Computed values

Calculations on Ag₄Si [Im3̄m] with PET-MAD-S 1.6 (machine-learned potential) yield a bulk modulus of 73 GPa.
Calculations on Ca₂GeSe₄Sn [P2/m] with MACE-MPA-0 (machine-learned potential) (remark: without LO-TO splitting) yield a highest zone-center phonon frequency of 201 cm⁻¹.
Calculations on HfInZnZr [I4/mmm] with r²SCAN+D3(BJ)-ATM yield a computed band gap of 0.00 eV.
Calculations on Au₃F₂H₄Li₃ [Cm] with HSE yield a formation energy of -0.85 eV per atom.
Calculations on Mg2AuZn3 [R-3m] with r²SCAN yield a density of states within about 0.2 eV of the Fermi level of 0.243 states/eV per atom, a Drude plasma energy (mean over directions) of 6.424 eV, a Drude plasma energy (in the basal plane) of 6.371 eV, a Drude plasma energy (along c) of 6.529 eV, a resistivity times mean free path, ρλ (mean over directions) of 13.31 10⁻¹⁶ Ω m² and a resistivity times mean free path, ρλ (in the basal plane) of 13.50 10⁻¹⁶ Ω m².
With r²SCAN, we obtain for InPd [P6₃/mmc] (same cell size and shape as InCu) a mean distance to the nearest neighbour of 2.578 Å and a mean distance from the Pd site to its 8 nearest neighbours of 2.645 Å.
Calculations on Ni4CuAgAl6 [C2/m] with r²SCAN yield a density of states within about 0.4 eV of the Fermi level of 0.279 states/eV per atom.
Calculations on Nb₄S₇Se [Cm] with rVV10 yield a density of states within about 0.4 eV of the Fermi level of 0.708 states/eV per atom, a shear modulus (Hill average) of 19.93 GPa, a Young's modulus (Hill average) of 52.87 GPa and a Poisson's ratio (Hill average) of 0.326.
With GGA-PBEsol, we obtain for CdS₃TeZn₃ [P3m1] a formation energy of -0.59 eV per atom.
With vdW-DF-C09, we obtain for CdSTe₂Zn₂ [I4̄m2] (+3% [001] uniaxial strain) an energy relative to the unstrained cell of 2.607 meV/atom and a uniaxial stress, positive in tension of 1.075 GPa.
With LDA, we obtain for Al₂Cu₃Zn [P4/mmm] a formation energy of -0.18 eV per atom.
Calculations on Ca₂O₄Ta [I4/mmm] (at a pressure of 2 GPa) with MACE-MPA-0 (machine-learned potential) (remark: without LO-TO splitting) yield a highest zone-center phonon frequency of 671 cm⁻¹.
Calculations on PbHg7SSe7 [P3m1] with B3PW91 (remark: doubtful) yield a computed smallest direct gap of 0.649 eV.
With r²SCAN+SOC, we obtain for GeHf₂ [I4/mcm] (+4.5% [100] uniaxial strain, lateral dimensions fixed) (remark: doubtful) a density of states within about 0.2 eV of the Fermi level of 0.312 states/eV per atom.
With r²SCAN+D3(BJ), we obtain for ReO3-type F₃Sc a lowest optical phonon at the zone centre (negative if imaginary) of 131.6 cm⁻¹, a mean electronic relative permittivity of 2.123, a long-wavelength refractive index (mean over directions) of 1.457 and a birefringence (extraordinary less ordinary index) of 0.000. When it is measured, the refractive index is 1.4 (single crystal, refractometry at 589 nm).
With rMS-RPBEl, we obtain for CdMg₃Zn [Cm] a volume of 21.4 Å³ per atom.
Calculations on CaYZn [I4mm] with r²SCAN+SOC yield a formation energy of -0.19 eV per atom.
With LDA, we obtain for S₂Se₂SnTi [Pm] (at a pressure of 4 GPa) a computed band gap of 0.00 eV.
With GGA-PBEsol, we obtain for CdPb₂Se₃ [P3̄m1] an elastic Debye temperature of 193.2 K.
Calculations on CN₃TaZr₃ [P4mm] with PET-OMat-S (machine-learned potential) yield an elastic constant C44 of 112.6 GPa, a Poisson's ratio (Hill average) of 0.262, a longitudinal speed of sound in a polycrystal of 7.037 km/s, a transverse speed of sound in a polycrystal of 3.995 km/s and an elastic Debye temperature of 577.9 K.
With HSE, we obtain for C₃Ta₂Ti [P4/nmm] a volume of 10.7 Å³ per atom.
Calculations on AuI₂Rb₃ [I4/mmm] with HSE yield a computed band gap of 3.51 eV.
Calculations on Ti3Os [Immm] with optB88-vdW yield a volume of 15.7 Å³ per atom.
With r²SCAN, we obtain for CaTlO6I [P312] a lowest optical phonon at the zone centre (negative if imaginary) of 49.14 cm⁻¹, a mean electronic relative permittivity of 3.679 and a long-wavelength refractive index (mean over directions) of 1.918.